Calculations on w-AlN (10-10) (film thickness 13.5 Å) with r2SCAN+D3(BJ) (remark: doubtful: it includes the strain energy of another functional's geometry) yield an E_surf of 2.65 J/m².
With DFT (r2SCAN), we obtain for a neutral Al-on-Ga antisite in GaAl2 in C2/c (36-atom cell) a N(E) within ~0.4 eV of E_F of 0.392 states/eV per atom.
Calculations on shandite-type Co3Sn2S2 with DFT (PBEsol) yield a highest spin moment of any atom of 0.335 μB. Experimentally, it has an ordered moment of 0.28 μB (for Co, roughly, at 8 K, by neutron diffraction, on co-aligned single crystals).
Calculations on a neutral La vacancy in La2O3 in P6/mmm (under +2% of biaxial strain in the (0001) plane, 30-atom cell, La-rich) with AM05 (remark: doubtful: it includes the strain energy of another functional's geometry) yield a formation energy E_f of 10.33 eV.
With DFT (PBE), we obtain for GaBSb2 in R3m a N(E) within ~0.2 eV of E_F of 0.056 states/eV per atom.
With SCAN, we obtain for a neutral Se vacancy in a sheet of CdSbSe3 (30-atom cell) (remark: doubtful) an electron affinity χ of 4.86 eV.
Calculations on Sb replacing Se (site 2 of 3) in W2Mo2S5Se3 in P3m1, no. 156 (11.1% Sb substitution) with r2SCAN+D3(BJ) yield a cell parameter a of 3.214 Å, a unit cell dimension c of 25.50 Å, an average bond length at the dopant site (3 nearest neighbors) of 2.774 Å and a change in cell volume per atom of 0.895 %.
With DFT (PBEsol), we obtain for bcc In (110) (film thickness 15.8 Å) an E_surf of 0.44 J/m². Experimentally, In (I4/mmm) has a mean surface energy of 0.63 J/m² (generally measured just below the melting point).
Calculations on the (11-20) surface of CdZnSeTe in R3m (4.3 Å film) with HSE06@PBE yield an electron affinity χ of 3.24 eV.
Calculations on Ti6VW3Si6 in P312 with DFT (PBE) yield a formation energy from the elements of -0.62 eV/atom.
With DFT (r2SCAN), we obtain for TaSnS2 in P6_3/mmc, no. 194 a cell parameter a of 3.329 Å and a unit cell dimension c of 17.56 Å. In the lab, it shows a = 3.28 Å (powder, X-ray diffraction).
With DFT (PBEsol), we obtain for PdNi (11-20) in P-6m2, no. 187 (film thickness 9.3 Å) an E_surf of 1.91 J/m².
With DFT (LDA), we obtain for HfZrGe2O8 in I-4, no. 82 (remark: doubtful) a directionally averaged hole effective mass (harmonic mean) of 3.382 m0.
Calculations on In2GaAsSb2 in Imm2, no. 44 with DFT (PBEsol) yield a volume of 30.3 A^3/atom.
With DFT (LDA), we obtain for Ca3GaAl2Sb (100) in Imm2, no. 44 (film thickness 4.3 Å) a N(E) within ~0.2 eV of E_F of 0.725 states/eV per atom.
With DFT (PBEsol), we obtain for HfMoAs4 (010) in Cm, no. 8 (film thickness 8.4 Å) a vacuum work function of 4.50 eV.